DFT results

formula	space group	system	theory	remark	result	expt.
ScTc	Pmma, No. 51	-	r2SCAN meta-GGA	-	maximum magnetic moment on an individual atom 0.78 μB; magnetization 0.00 T; absolute value of the spin polarization at E_F 0.00 %; E(lowest non-FM order) − E(FM) -16 meV per magnetic atom	-
Ba3In2O5F2	I4/mmm	-	r2SCAN meta-GGA	-	magnetization M 0.0 μB per atom	-
CaPdSn₂	Cmcm, No. 63	-	Ziman's formula (on r²SCAN's electron-phonon coupling, with PBEsol's spin-orbit correction)	-	r2SCAN phonon-limited temperature coefficient of resistivity α at 300 K with any correction for spin-orbit coupling 0.345 % per K	-
monoclinic nickel tungsten oxide	-	-	HSE06 hybrid DFT	-	calculated energy band gap 4.1 eV	band gap 3.0 eV (monoclinic wolframite, powder, 300 K, optical absorption)
CuMgGaTe₃	C222₁, No. 20	-	r²SCAN+rVV10	-	volume 29 Å3/atom	-
SrSCl	C2/m	-	r²SCAN+U	-	calculated energy band gap 2.6 eV	-
Ca₂Pt₃Al₉	Cmcm, No. 63	(110)-oriented surface	r2SCAN meta-GGA	-	surface energy σ 1.4 J/m²	-
LiRuF₆	R-3, No. 148	-	HSE06 hybrid DFT	-	calculated energy band gap 3.6 eV	-
GdRuO₄	C2/c, No. 15	-	HSE06 hybrid DFT	-	calculated energy band gap 2.2 eV	-
pyrochlore lanthanum stannate	-	-	DD-r²SCANH with spin-orbit coupling	-	DD-r²SCANH direct–fundamental gap difference E_g,dir − E_g 0.00 eV	-
AgTa₂Te₄	Pm, No. 6	-	r²SCAN+rVV10	-	shear modulus G 26 GPa; Young's modulus (Y) 69 GPa	-
BaSiP₂	C2/c, No. 15	-	Boltzmann equation in r²SCAN	-	fractional contribution of intermode tunnelling to κ_ph at T = 300 K from the phonon Boltzmann equation in r2SCAN 22.90 %; highest-to-lowest directional ratio of lattice thermal conductivity κ_l at 300 K obtained by solving the BTE with r2SCAN force constants 2.11; 300 K lattice thermal conductivity (LTC) in the lowest-κ direction from r2SCAN Boltzmann transport calculations 0.58 W/m-K; average phonon linewidth-to-frequency ratio at 300 K from the Boltzmann transport equation with r2SCAN 4.08 %; lattice thermal conductivity (κ_xx + κ_yy + κ_zz)/3 at 300 K (r2SCAN, BTE) 0.98 W/m-K	-
TiTaMo	C2/m, No. 12	-	r²SCAN+rVV10	-	magnetization M 0.0 μB per atom	-
gadolinium sesquioxide (Gd₂O₃)	Ia-3, No. 206	-	r2SCAN meta-GGA	-	bulk modulus B_0 142 GPa	bulk modulus 188 GPa (cubic C-type, pressure derivative fixed at 4)
Y2GaS	Cmcm	temperature: 300	GGA-PBEsol	without scattering by electrons; metallic, and in good metals electrons carry most of the heat; the lattice part leaves out scattering by electrons, so may be too high	lattice thermal conductivity along the most conductive direction at 300 K from the Boltzmann transport equation with PBEsol 15.08 W/m-K; orientation-averaged κ_ph at 300 K with all elements monoisotopic, from PBEsol Boltzmann transport 11.16 W/m-K; lattice thermal conductivity along the a axis at 300 K from the Boltzmann transport equation with the PBEsol functional 12.21 W/m-K; lattice thermal conductivity along the b axis at 300 K from the Boltzmann transport equation with PBEsol 5.82 W/m-K; lattice thermal conductivity κ_l parallel to c at T = 300 K from Boltzmann transport calculations with the PBEsol functional 15.08 W/m-K	-
PbCuAsO4	P2/c	temperature: 600, bands: hse06, carriers: electrons, doping: 19	strained cells' levels (r²SCAN, without spin-orbit coupling)	-	conduction-band deformation potential 1.9 eV	-